First-principles data

PtSeTe (space group P3m1, trigonal) was studied in rev-vdW-DF2, where its N(E) within ~0.2 eV of E$_{F}$ equals 0.334 states/eV per atom, its average Fermi velocity equals 4.931 10⁵ m/s, its Voigt–Reuss–Hill shear modulus equals 33.54 GPa, its Young's modulus E in the Hill approximation equals 84.61 GPa, its stiffness matrix element C11 equals 158.2 GPa and its stiffness matrix element C12 equals 52.30 GPa.
PbSnPBi (space group R3m) (on the lattice of PbSnPSb) was studied in LDA, where its N(E) within ~0.2 eV of E$_{F}$ equals 0.351 states/eV per atom and its average Fermi velocity equals 6.705 10⁵ m/s.
Within PBEsol, Ga4Al2Sb2PN3 (space group Pm) is found to have a calculated E$_{gap}$ of 0.00 eV.
Within Stillinger-Weber (force field), Zn3CdS2SeTe (space group Cm) (+1% biaxial strain in the (001) plane) is found to have a mean atomic volume of 24.2 Å³/atom.
Within PBEsol, Al$_{3}$InZn$_{2}$O$_{8}$ (space group R-3m, rhombohedral) is found to have a stiffness matrix element C13 of 105.8 GPa, a stiffness matrix element C33 of 373.1 GPa, a stiffness matrix element C44 of 78.22 GPa, a Poisson's ratio (Hill) of 0.285, a longitudinal sound velocity v$_{l}$ (polycrystalline) of 7.595 km s⁻¹ and a polycrystalline transverse sound velocity of 4.161 km s⁻¹.
Within PBE, Ni6GaSn (space group P-6m2) (+1.2% biaxial strain in the (0001) plane) (remark: doubtful) is found to have a N(E) within ~0.2 eV of E$_{F}$ of 0.815 states/eV per atom.
CuS (space group P42/mmc) was studied in MACE-MPA-0 (machine-learned potential), where its mean atomic volume equals 18.0 Å³/atom. In the lab, CuS (P63/mmc) shows a volume of 17.04 Å³/atom (diffraction).
4H-ZnS (+1.6% (10-10) biaxial strain) was studied in PBEsol, where its unit-cell edge length c equals 12.58 Å, its mass density equals 4.140 g/cm³, its mean distance to the closest neighbouring atom equals 2.325 Å, its d$_{min}$(Zn–first shell) equals 2.324 Å, its largest Zn–ligand distance in the first coordination shell equals 2.344 Å and its strain along the (10-10) plane normal equals -1.322 %. In experiments on unstrained ZnS (4H, P63mc), a = 3.823, c = 12.52 Å. In experiments on unstrained ZnS (wurtzite, P63mc), the density is 4.087 g/cm³ (298 K, artificial, 0.15% Fe total impurity).
Within LDA, cuprite (Cu$_{2}$O) (-1.5% (001) biaxial strain) is found to have a calculated minimum direct energy gap of 0.550 eV. In experiments on unstrained Cu2O (cuprite, Pn-3m), the band gap is 2.17 eV (single crystal, 1.2 K, optical absorption).
Within MACE-MPA-0 (machine-learned potential), zinc-blende CuCl (space group F-43m) (+2% uniaxial strain along [001], other dimensions held) is found to have a frequency of the lowest Γ-point optical mode (negative values denote imaginary frequencies) of 131.5 cm-1.
Within revPBE+D3(BJ), beta-Si$_{3}$N$_{4}$ (-1.2% (0001) biaxial strain) is found to have a calculated minimum direct energy gap of 4.450 eV. Measurements on unstrained Si3N4 (cubic spinel, Fd-3m) find a band gap of 4.8 eV (powder, soft X-ray absorption and emission spectroscopy).
Within EAM (force field), Mo$_{3}$W$_{4}$Ta (space group Cmmm, orthorhombic) (uniaxial strain ∥ [010]: -1%) is found to have a mean atomic volume of 16.0 Å³/atom.